HfAg [P4/nmm] by LAK => volume per atom 20.5 A^3/atom
Al₁₄Ca₁₂O₃₃ [I-4] by PET-OMat, harmonic, on a structure that the potential relaxed and DFT didn't (remark: without LO-TO splitting) => ω_max(Γ) 897 cm^-1
Fe₅Tb₃O₁₂ garnet by DFT (LDA) => E_f -2.39 eV atom⁻¹
K2CuGa3Se6 [C2/c] by BLYP => E_f -0.85 eV atom⁻¹
cubic SnCsCl₃ [Pm-3m] by SCAN => calculated smallest valence-to-conduction band separation at the same k-point 1.01 eV [lab value: band gap 2.83 eV (cubic perovskite, powder, 300 K, UV-visible diffuse reflectance)]
GdB₆ [Pm-3m] by rev-vdW-DF2 => B0 171 GPa [lab value: bulk modulus 190 GPa (single crystal, 298 K, X-ray compression)]
tetragonal TlSe, based on the r²SCAN-rVV10 crystal structure by AFQMC => cohesion energy 2.81 eV atom⁻¹
cryolite-type YK₃F₆ [P2₁/c] by r2SCAN+D4 (remark: without LO-TO splitting) => ω_max(Γ) 466 cm^-1
cubic NbKO₃ by DFT (PBEsol) => E_f -2.59 eV atom⁻¹ [lab value: NbKO3 (orthorhombic perovskite, Amm2): formation enthalpy -1336 kJ/mol (powder, 298 K, oxide melt solution calorimetry with thermochemical cycle)]
c-BN by r2SCANh => calculated smallest valence-to-conduction band separation at the same k-point 10.50 eV [lab value: BN (hexagonal (h-BN), P63/mmc): smallest direct gap 6.45 eV (film, doped, 300 K, photocurrent excitation spectroscopy)]
bcc Ba by DFT (PBE) => C33 11.8 GPa, C44 10.3 GPa, C66 10.3 GPa [lab value: C44 9.5 GPa (single crystal)]
Fe₂As [P4/nmm] by PBE+U => μ_spin(Fe) 3.08 Bohr magnetons [lab value: ordered moment 1.28 μB (Cu2Sb type, for Fe, site M(I))]
beta-Ga₂O₃ [C2/m] by DFT (r2SCAN) => volume per atom 10.5 A^3/atom [lab value: volume 10.44 Å³/atom (273 K, diffraction)]
Al₂ZnO₄ spinel by RPBE => C33 257 GPa, C44 132 GPa, C66 132 GPa [lab value: C44 139 GPa (spinel, single crystal, 298 K, Brillouin scattering)]
hexagonal ReB₂ by rVV10 => B0 329 GPa [lab value: bulk modulus 317 GPa (polycrystal, 300 K, resonant ultrasound spectroscopy)]
rock-salt NbC by SCAN (remark: the same as its TO mode, since it is a metal in this method) => longitudinal-optical (LO) phonon frequency at the Brillouin zone center 520 cm^-1